Computed values

Crystal	Symmetry	Theory	Result	observed
CaCu3Zn2	P6/mmm	DFT (r2SCAN)	frequency of the highest optical mode at q = 0 neglecting LO–TO splitting 246 cm-1; wavenumber of the softest optical phonon 67 cm-1; vibrational frequency of calcium moving in phase with its own copies 168 cm-1	-
Ti₂Be₂Ga	#127	DFT (r2SCAN)	frequency of the highest optical mode at q = 0 neglecting LO–TO splitting 640 cm-1; wavenumber of the softest optical phonon 138 cm-1; phonon ω_rms 370 cm-1	-
Ca2Cu3Si5	P-4m2	DFT (r2SCAN)	frequency of the highest optical mode at q = 0 neglecting LO–TO splitting 425 cm-1; wavenumber of the softest optical phonon -78 cm-1	-
La₂CuO₄	#64	r2SCAN+U	frequency of the highest optical mode at q = 0 neglecting LO–TO splitting 680 cm-1; strongest IR peak intensity normalized to the sum of all IR intensities 34 %; IR intensity of the strongest mode 2009 km/mol per formula unit; total IR intensity per unit volume 61.38 km/mol per Å³; frequency ω of the phonon with the highest infrared intensity 216 cm-1	highest zone-centre phonon 684 cm⁻¹ (10 K, infrared reflectance with Kramers-Kronig analysis)
K₃VO₄	#198	DFT (r2SCAN)	frequency of the highest optical mode at q = 0 neglecting LO–TO splitting 877 cm-1	-
quadruple perovskite NdCu₃Fe₄O₁₂	-	r2SCAN+U	frequency of the highest optical mode at q = 0 neglecting LO–TO splitting 594 cm-1; strongest IR peak intensity normalized to the sum of all IR intensities 60 %; IR intensity of the strongest mode 11749 km/mol per formula unit; total IR intensity per unit volume 96.75 km/mol per Å³; frequency ω of the phonon with the highest infrared intensity 481 cm-1	-